Computed values

Compound & Space group & Method & Remark & Maximum zone-center phonon frequency (no LO-TO splitting) [1/cm] & observed \\
\hline
AuTe2S & P-1 & r2SCAN+rVV10 & without LO-TO splitting & 237 & - \\
AgMgF4 & P21/c & r2SCAN meta-GGA & without LO-TO splitting & 523 & - \\
NaH2PO4·2H2O & P212121 & r2SCAN meta-GGA & without LO-TO splitting & 3720 & - \\
Na6WO6 & R-3 & r2SCAN meta-GGA & without LO-TO splitting & 729 & - \\
CrIr3 & Pm-3m & r2SCAN meta-GGA & without LO-TO splitting & 195 & - \\
CoPt7 & Fm-3m & r2SCAN meta-GGA & without LO-TO splitting & 205 & - \\
Cu3Ti2Ta2O12 & C2/m & r2SCAN meta-GGA & has imaginary modes; without LO-TO splitting & 840 & - \\
Sc2CF2 & P-3m1 & r2SCAN+rVV10 & without LO-TO splitting & 660 & - \\
KSnVCl6 & P312 & r2SCAN+U+rVV10 & has imaginary modes; without LO-TO splitting & 292 & - \\
scheelite-type lutetium orthovanadate & I41/a & r2SCAN meta-GGA & without LO-TO splitting & 843 & highest zone-centre phonon = 830 cm⁻¹ (Raman) \\
ScSbO3 & R3m & r2SCAN meta-GGA & without LO-TO splitting & 669 & - \\
Tl3TiOF5 & P1 & r2SCAN meta-GGA & has imaginary modes; without LO-TO splitting & 781 & - \\
Ba2LaBiO6 & I4/m & r2SCAN meta-GGA & has imaginary modes; without LO-TO splitting & 655 & - \\
LaCuO2 & P63/mmc & r2SCAN meta-GGA & without LO-TO splitting & 709 & LaCuO2 (3-layer polytype, R-3m): highest zone-centre phonon = 652 cm⁻¹ (powder, Raman) \\
MnRhTiS4 & Cm & r2SCAN meta-GGA & without LO-TO splitting & 399 & - \\
SrAl2S4 (strontium thioaluminate) & Fddd & r2SCAN meta-GGA & without LO-TO splitting & 527 & - \\
wurtzite boron arsenide & - & r2SCAN meta-GGA & without LO-TO splitting & 707 & BAs (zinc blende, F-43m): highest zone-centre phonon = 698 cm⁻¹ (single crystal, 294 K, Raman spectroscopy) \\
MnIn2F4 & I4/mmm & r2SCAN+U & has imaginary modes; without LO-TO splitting & 401 & - \\
KNaGeO3 & Pna21 & r2SCAN meta-GGA & without LO-TO splitting & 850 & - \\
Nd2AuP2O & C2/m & r2SCAN meta-GGA & has imaginary modes; without LO-TO splitting & 445 & - \\
n = 2 Ruddlesden–Popper Sr3Ti2O7 & - & r2SCAN meta-GGA & without LO-TO splitting & 689 & - \\
Mn(N2H4)(SO4) & Pccn & r2SCAN meta-GGA & without LO-TO splitting & 3496 & - \\
Al2CTe & I-42d & r2SCAN meta-GGA & without LO-TO splitting & 713 & - \\
BiWSbO6 & C2 & r2SCAN meta-GGA & without LO-TO splitting & 1005 & - \\